Simulation summary

CaTlI3, Hg substituting for Tl in a sheet, 1 in 6 by LDA (remark: doubtful) -> electron affinity χ 4.81 eV
tetragonal ordered Zn0.2Cd0.8Se in I-4 by r²SCAN -> cell volume per atom 27.5 Å³/atom
cubic Pt6Pd2B in Fm-3m by r2SCAN+D3(BJ)-ATM -> D(E) averaged from about 0.4 eV below to about 0.4 eV above EF 1.199 states/eV per atom
tetragonal NiAuIn4 in P4/mmm, neutral In vacancy, 24-atom supercell by HSE -> D(E) averaged from about 0.4 eV below to about 0.4 eV above EF 0.333 states/eV per atom
CdSn3Te4 in P4/mmm, (110) surface, 12.4 Å film by HSE -> IP 4.39 eV
monoclinic SrV3O8(110) surface in C2/m, thickness t = 4.7 Å by GGA-PBEsol -> electron affinity χ 5.48 eV
tetragonal CrTi2ZrN4 in I4/mmm by MGGAC -> D(E) averaged from about 0.4 eV below to about 0.4 eV above EF 0.400 states/eV per atom, near-EF spin polarization 16.17 %, largest local spin magnetic moment μ_spin 2.780 μ_B
monoclinic Ti4MoBi(100) surface in C2/m, thickness t = 14.3 Å by r2SCAN+SOC -> D(E) averaged from about 0.2 eV below to about 0.2 eV above EF 0.975 states/eV per atom
hexagonal iridium monoboride (IrB) in P6_3/mmc, neutral H interstitial, Ir-rich limit, 32-atom supercell by HSE (remark: doubtful: it includes the strain energy of another functional's geometry) -> ΔEf 2.20 eV
hexagonal Ti4C2AsP(11-20) surface in P-6m2, thickness t = 4.7 Å by PET-OMat-S (machine-learned potential) -> specific surface energy 2.20 J/m2
tetragonal LaAgOSe in P4/nmm by HISS -> calculated band gap 2.59 eV
tetragonal Ti5GeSb2(101) surface in I4/mcm, thickness t = 4.6 Å by LDA -> calculated band gap 0.00 eV
hexagonal magnesium sulfide (MgS) in P6_3mc, substitutional Se impurity at the S site (site 2 of 3), site fraction 1/24 by r²SCAN -> lattice parameter a 4.013 Å, c 19.55 Å, average bond length at the dopant site (4 nearest neighbors) 2.535 Å, relative variation of the volume per atom 0.612 %
monoclinic ScBiO4(001) surface in P2/c, thickness t = 10.6 Å by rVV10 -> electron affinity χ 6.29 eV
orthorhombic Nb3VRh4In2 in Amm2 by PET-MAD-S 1.6 (machine-learned potential) -> cell volume per atom 16.4 Å³/atom
monoclinic Ca2Pd6Sb(100) surface in C2/m, thickness t = 19.0 Å by rev-vdW-DF2 -> D(E) averaged from about 0.2 eV below to about 0.2 eV above EF 0.459 states/eV per atom
tetragonal Ca5Au4In(110) surface in P4/mmm, thickness t = 10.1 Å by GGA-PBEsol -> work function Φ 2.95 eV
orthorhombic lithium zirconate (Li2ZrO3) in Cmmm by HSE12s -> calculated smallest valence-to-conduction band gap at the same k-point 6.148 eV [lab value: Li2ZrO3 (C2/c): smallest direct gap = 5.5 eV (powder, UV-vis diffuse reflectance)]
TaW4 in I4/m, neutral W-on-Ta antisite, 25-atom cell, Ta-rich by HSE (remark: doubtful: it includes the strain energy of another functional's geometry) -> ΔEf 0.43 eV
orthorhombic manganese dioxide (MnO2) in Pnnm by HSE -> largest local spin magnetic moment μ_spin 2.836 μ_B [lab value: MnO2 (P42/mnm): ordered moment = 2.34 μB (for Mn)]
tetragonal tantalum tetratelluride (TaTe4) in P4/mcc, substitutional vanadium impurity at the Ta site, site fraction 1/8 by r2SCAN+D3(BJ) (remark: doubtful: the moment doesn't fit the electron count, so bands are partly filled on this k-mesh) -> net magnetic moment of the simulation cell (spin only) 1.651 μ_B, largest local spin magnetic moment μ_spin 1.773 μ_B
In5Al2Sb7 in Cm, Hg substituting for Al (site 1 of 2), 1 in 6 by HSE -> calculated maximum gap around the Fermi energy 0.548 eV, calculated HOMO-LUMO gap 0.000 eV
rhombohedral VIn3O6 in R3 by MACE-MPA-0 (machine-learned potential) -> VRH shear modulus G 60.53 GPa, E_VRH 161.3 GPa, ω_max(Γ) of the simulation cell 591.7 cm^-1, mixing enthalpy with respect to R-3c In2O3 and R-3c V2O3 31.80 meV per atom, ν (Hill average) 0.332, aggregate compressional wave velocity VP 6.069 km s⁻¹
tetragonal ScMnPt2(100) surface in I4/mmm, thickness t = 8.2 Å by HSE -> net spin moment 1.16 μB/atom
tetragonal NbNi4Al5 in P4/mmm by MACE-MPA-0 (machine-learned potential) -> cell volume per atom 12.9 Å³/atom
hexagonal ThCd2(10-11) surface in P6/mmm, thickness t = 8.0 Å by GGA-PBEsol -> D(E) averaged from about 0.2 eV below to about 0.2 eV above EF 0.922 states/eV per atom
orthorhombic aluminum oxide (Al2O3) in Pbcn, substitutional Zn impurity at the Al site, site fraction 1/16 by PET-OMat-S (machine-learned potential) (remark: doubtful: the cell isn't fully relaxed) -> energy of substitution 4.91 eV
tetragonal TiPd7 in I4/mmm by N12 -> cell volume per atom 14.7 Å³/atom
orthorhombic ScCo4Al8 in Immm, substitutional Hg impurity at the Al site (next to 5 Al, 4 Co and 1 Sc), site fraction 1/16 by HSE -> energy of substitution 1.40 eV
trigonal Pd2TeSe6(0001) surface in P-31m, thickness t = 14.5 Å by MVS -> calculated band gap 0.00 eV
trigonal PdPtGe in P31m, neutral Pt antisite on the Ge site (next to 3 Pd and 6 Pt), 27-atom supercell, referenced to the pure elements by GGA-PBEsol -> ΔEf 3.28 eV
cubic PdAsN in P2_13 by PET-MAD-S 1.6 (machine-learned potential) -> bulk modulus 148 GPa